Calculated properties

KSbI4 [C2/m] by MACE-MPA-0+D3(BJ) (machine-learned potential) => volume 43.1 Å³ per atom
monoclinic Ga1 Li1 Rh1 Zn1 [Pm, no. 6] by DFT (PBEsol) => volume 13.6 Å³ per atom
rhombohedral Hf1 K1 Te2 [R3m, no. 160] by DFT (PBEsol) => volume 29.8 Å³ per atom
hexagonal VS (vanadium monosulfide) [P63mc, no. 186], spins parallel by DFT (PBEsol) => volume 18.7 Å³ per atom [experiment: VS (P63/mmc): volume 14.21 Å³/atom (diffraction)]
tetragonal N1 O1 Zr4 [I41md, no. 109] by MACE-MPA-0 (machine-learned potential) => volume 16.4 Å³ per atom
rhombohedral Cu2 In2 Pd3 [R-3m, no. 166] by r2SCAN meta-GGA => volume 15.8 Å³ per atom
orthorhombic Co1 Ni5 Pt2 [Cmmm, no. 65] by EAM (force field) => volume 11.5 Å³ per atom
cubic Al (aluminum) [Pa-3, no. 205] by r2SCAN meta-GGA => volume 16.5 Å³ per atom [experiment: Al (Fm-3m): volume 16.41 Å³/atom (diffraction)]
triclinic Ba7 Li2 O40 P12 Sn2 [P-1, no. 2] by DFT (PBEsol) => volume 14.4 Å³ per atom
hexagonal TiGe2 (titanium digermanide) [P6222, no. 180] by CHGNet 0.3.0 (machine-learned potential) => volume 16.2 Å³ per atom [experiment: TiGe2 (Fddd): volume 15.97 Å³/atom (diffraction)]
Ba6Sr5CaMg4 [C2/m] by DFT (PBEsol) => volume 45.8 Å³ per atom
tetragonal Ag7 Co1 [I4/mmm, no. 139] by DFT (PBEsol) => volume 16.0 Å³ per atom
orthorhombic Al1 Co1 [Pnma, no. 62] by HSE06 hybrid DFT => volume 11.5 Å³ per atom
cubic Na3SbSe4 [I-43m] by PBEsol+D3(BJ) => volume 23.4 Å³ per atom [experiment: volume 26.38 Å³/atom (diffraction)]
cubic Ba4 O3 S1 [P-43m, no. 215] by revTPSS => volume 29.5 Å³ per atom
ZrPd4Au4 [I4/mmm] by EAM (force field) => volume 16.9 Å³ per atom
tetragonal Cu2 In1 Ni2 Y1 [P-4m2, no. 115] by PET-OMat-S (machine-learned potential) => volume 15.1 Å³ per atom
monoclinic Al3 As7 In2 Sc2 [Cm, no. 8] by r2SCAN meta-GGA => volume 20.4 Å³ per atom
β-cristobalite SiO2 [I-42d], +2.4% biaxial strain in the (100) plane by BKS (force field) => volume 17.4 Å³ per atom [experiment: unstrained SiO2 (P3221): volume 12.57 Å³/atom (diffraction)]
monoclinic Ge5 Pb6 Sn3 [Cm, no. 8] by PET-MAD-S 1.6 (machine-learned potential) => volume 33.3 Å³ per atom
RhNi7 [Fm-3m] by HSE06 hybrid DFT => volume 11.7 Å³ per atom
Cu2GeS3 [Imm2], +1.5% biaxial strain in the (001) plane by DFT (PBEsol) => volume 18.3 Å³ per atom
trigonal C5 Mo1 Sn4 [P3m1, no. 156] by PET-OMat-S (machine-learned potential) => volume 15.7 Å³ per atom
In4GaP3As2 [Imm2] by DFT (PBEsol) => volume 25.3 Å³ per atom
cubic P4 Zr3 [I-43d, no. 220] by r2SCAN meta-GGA => volume 17.6 Å³ per atom
monoclinic Ba3 Ga4 Ge2 [C2/m, no. 12] by r2SCAN meta-GGA => volume 28.1 Å³ per atom
triclinic C18H12N4 [P-1, no. 2], at 2 GPa by PET-OMAD-S+D3(BJ) (machine-learned potential) => volume 9.0 Å³ per atom [experiment: C18H12N4 (P-1) at ambient pressure: volume 11.19 Å³/atom (295 K, diffraction)]
cubic Cr1 Pd12 [Im-3, no. 204] by r2SCAN meta-GGA (remark: not the ground state) => volume 15.3 Å³ per atom
monoclinic Ir1 Ti4 Zr1 [C2/m, no. 12], +1.5% biaxial strain in the (001) plane by CHGNet 0.3.0 (machine-learned potential) => volume 17.5 Å³ per atom
orthorhombic Ni1 O1 Zr3 [Cmcm, no. 63], +2.25% biaxial strain in the (010) plane by DFT (PBEsol) => volume 16.0 Å³ per atom
CuGe2P3 [Cc], at 1 GPa by PET-OMAD-S (machine-learned potential) => volume 18.7 Å³ per atom
LiNCO [Pm] by rev-vdW-DF2 => volume 11.0 Å³ per atom